Calculated properties

formula & space group & system & observed & method & remark & result \\
\hline
InAl3PAs3 & Pmm2, #25 & uniaxially strained by -3% along [010] & - & DD-r²SCANH & - & theoretical band gap 1.88 eV \\
CoRh2Ir & I-4m2, #119 & - & - & DFT (r2SCAN) & - & lowest optical phonon at the zone centre (negative if imaginary) 167.5 cm⁻¹ \\
Ca3Zn2Ga & P4/mmm & - & - & DFT (PBEsol) & - & lattice constant a 3.619 Å; lattice constant c 10.80 Å; density 3.767 g/cm³; mean distance to the nearest neighbour 3.119 Å; mean distance from Ca to its 8 nearest neighbours 3.128 Å \\
KMgPCl6 & P312, #149 & (10-10) in-plane biaxial strain of +2.4% & - & DFT (PBEsol) & - & volume 27.7 Å³ per atom \\
YHOSe & P2_1/m, #11 & (001) in-plane biaxial strain of -4.5% & - & WC & - & volume 15.5 Å³ per atom \\
Ba2CoO3 & Immm, #71 & - & - & hybrid DFT (HSE06) & without LO-TO splitting & highest zone-center phonon frequency 518 cm⁻¹ \\
Ba4SrAu2S7O & Cm, #8 & - & - & hybrid DFT (HSE06) & - & theoretical band gap 1.14 eV \\
Cd2ZnSeTe2 & Cm, #8 & - & - & DFT (PBEsol) & - & mean electron effective mass 0.06 electron masses \\
Ti4Co3Cu & Pmmm, #47 & - & - & DFT (PBEsol) & - & density of states within about 0.2 eV of the Fermi level 1.077 states/eV per atom; spin polarisation near the Fermi level 7.10 %; shear modulus (Hill average) 48.64 GPa; Young's modulus (Hill average) 133.6 GPa; largest spin moment on one atom 0.365 μB; Poisson's ratio (Hill average) 0.373 \\
Li2PtSb & F-43m & - & - & DFT (PBEsol) & - & lattice constant a 6.277 Å; density 8.884 g/cm³; mean distance to the nearest neighbour 2.718 Å \\
GeO2 & Pa-3 & - & GeO2 (P42/mnm): volume = 9.26 Å³/atom (diffraction) & DFT (r2SCAN) & - & volume 8.6 Å³ per atom \\
Ga2Al2N3P & Cmm2 & - & - & PET-OMAD-S (machine-learned potential) & - & volume 13.0 Å³ per atom \\
Mn & R-3m, #166 & external pressure of 15 GPa & - & MEAM (force field) & without LO-TO splitting & highest zone-center phonon frequency 256 cm⁻¹ \\
MgPdGa & P-6m2, #187 & - & - & BEEF-vdW & - & resistivity times mean free path, ρλ (in the basal plane) 10.34 10⁻¹⁶ Ω m²; resistivity times mean free path, ρλ (along c) 21.29 10⁻¹⁶ Ω m² \\
Mg4NiRh & Cmmm, #65 & (010) in-plane biaxial strain of -2% & - & HISS & - & density of states within about 0.2 eV of the Fermi level 0.225 states/eV per atom; energy relative to the unstrained cell 5.541 meV/atom; mean in-plane stress, positive in tension -2.858 GPa \\
In3AlN3P & P3m1, #156 & - & - & SevenNet-0 (machine-learned potential) & - & lowest optical phonon at the zone centre (negative if imaginary) 45.56 cm⁻¹ \\
Ba2ZrTiO6 & Fm-3m, #225 & - & - & DFT (r2SCAN) & - & formation energy -3.56 eV per atom \\
Ag4SnSb & P4mm & - & - & OFR2 & - & density of states within about 0.2 eV of the Fermi level 0.306 states/eV per atom \\
Al2B3N5 & R3m & -2.25% biaxial strain in the (0001) plane & - & DFT (r2SCAN) & - & energy relative to the unstrained cell 17.31 meV/atom; mean in-plane stress, positive in tension -16.80 GPa \\
A15 Mo3Sn & Pm-3n, #223 & - & - & PET-OMAD-S (machine-learned potential) & - & longitudinal speed of sound in a polycrystal 5.998 km/s; transverse speed of sound in a polycrystal 3.298 km/s; elastic Debye temperature 432.5 K \\
hexagonal BN & - & - & band gap = 6.4 eV (hexagonal, approximate) & rev-vdW-DF2 & - & theoretical band gap 4.14 eV \\
ZnSbAs & P3m1 & on the lattice of HgSbAs & - & hybrid DFT (HSE06) & - & lowest optical phonon at the zone centre (negative if imaginary) 29.34 cm⁻¹ \\
B6AsP3Sb2 & P1 & - & - & DFT (r2SCAN) & - & formation energy -0.08 eV per atom \\
Zr3VCN & Imm2, #44 & same cell size and shape as Ti3VCN & - & DFT (r2SCAN) & - & density of states within about 0.2 eV of the Fermi level 0.475 states/eV per atom \\